Computed values

| crystal | symmetry | observed | method | remark | Pugh ratio (K/G) | longitudinal sound velocity [km s⁻¹] | transverse elastic wave velocity vt [km s⁻¹] | average sound velocity [km s⁻¹] | Debye temperature TD [K] | minimum lattice thermal conductivity [W/(m K)] |
|---|---|---|---|---|---|---|---|---|---|---|
| CoEuGe3 | I4mm | - | r2SCAN meta-GGA | metallic, and in good metals electrons carry most of the heat | 1.84 | 4.56 | 2.56 | 2.85 | 323 | 0.78 |
| V2PdNiO8 | P-3m1 | - | r2SCAN+U | - | 2.92 | 6.29 | 3.05 | 3.43 | 441 | 1.3 |
| AuBiO2 | P21/m | - | r2SCAN meta-GGA | - | 2.90 | 2.94 | 1.43 | 1.61 | 184 | 0.48 |
| Sc2Mg3Ag4 | P-3m1 | - | r2SCAN meta-GGA | metallic, and in good metals electrons carry most of the heat | 2.87 | 4.32 | 2.11 | 2.37 | 263 | 0.66 |
| CaAuSe2O6 | C2/c | - | r2SCAN meta-GGA | - | 2.84 | 3.80 | 1.86 | 2.09 | 250 | 0.68 |
| Cs3HS2O8 | C2/m | - | r2SCAN meta-GGA | - | 2.19 | 3.10 | 1.65 | 1.84 | 209 | 0.52 |
| Co4GdB4 | P42/nmc | - | r2SCAN meta-GGA | metallic, and in good metals electrons carry most of the heat | 2.08 | 6.84 | 3.70 | 4.13 | 577 | 1.7 |
| CdInPSe | R3m | - | r2SCAN+rVV10 | - | 2.63 | 4.23 | 2.12 | 2.38 | 237 | 0.53 |
| Ni4ScP2 | P42/mnm | - | r2SCAN meta-GGA | metallic, and in good metals electrons carry most of the heat | 2.40 | 6.69 | 3.46 | 3.87 | 503 | 1.4 |
| Ir2Y2Sr | I4/mmm | - | r2SCAN meta-GGA | metallic, and in good metals electrons carry most of the heat | 3.01 | 3.76 | 1.80 | 2.03 | 205 | 0.47 |
| IrCaO3 | R-3 | IrCaO3 (Cmcm): Debye temperature 433 K (polycrystal, calorimetric, Cp/T against T^2 below 14 K) | r2SCAN meta-GGA | metallic, and in good metals electrons carry most of the heat | 3.34 | 5.37 | 2.48 | 2.80 | 358 | 1.1 |
| cubic double perovskite TaScBa2O6 | - | - | r2SCAN meta-GGA | - | 1.58 | 6.51 | 3.81 | 4.22 | 522 | 1.4 |
| Zr2RuPdBi2 | I-42d | - | r2SCAN meta-GGA | - | 2.42 | 4.41 | 2.28 | 2.55 | 270 | 0.63 |
| Na6Fe2C4O16S | Fddd | - | r2SCAN+U | - | 2.02 | 5.96 | 3.26 | 3.63 | 478 | 1.4 |
| NaCaSiO4H | P21 | - | r2SCAN meta-GGA | - | 1.82 | 7.38 | 4.15 | 4.62 | 608 | 1.7 |
| cubic CrLaO3 | - | - | r2SCAN+U | - | 1.68 | 7.30 | 4.20 | 4.67 | 613 | 1.7 |